At the HSE06 hybrid DFT level, CsCdInTe3 (C2/c) shows a computed smallest direct band-gap energy Eg,dir of 2.04 eV. In the lab, CsCdInTe3 (C2/c) shows a band gap of 1.78 eV (monoclinic). According to HSE06 hybrid DFT, pyrite-type OsS2 (Pa-3) has a computed smallest direct band-gap energy Eg,dir of 1.48 eV. At the PBE0 level, Cs2CdSn3Se8 (P212121) (structure from r2SCAN with the rVV10 vdW correction) shows a computed smallest direct band-gap energy Eg,dir of 2.67 eV. Experiment gives it a band gap of 2.16 eV (orthorhombic). At the revPBE level, CaCl2-type CaBr2 shows a computed smallest direct band-gap energy Eg,dir of 4.57 eV. According to HSE06 hybrid DFT, zinc-blende BeS (F-43m) (on the r2SCAN structure) has a computed smallest direct band-gap energy Eg,dir of 6.79 eV. According to r²SCAN+rVV10, PbO (P4/nmm) has a computed smallest direct band-gap energy Eg,dir of 2.66 eV. In experiments on it, the smallest direct gap is 2.84 eV (300 K, optical absorption). According to DD-r²SCANH, NaSmP2S6 (P21/c) (on the r2SCAN structure) (remark: 4f levels left out) has a computed smallest direct band-gap energy Eg,dir of 4.47 eV. At the SCAN level, In6S7 (P21/m) shows a computed smallest direct band-gap energy Eg,dir of 0.48 eV. When it is measured, the band gap is 0.75 eV (intrinsic dark conductivity).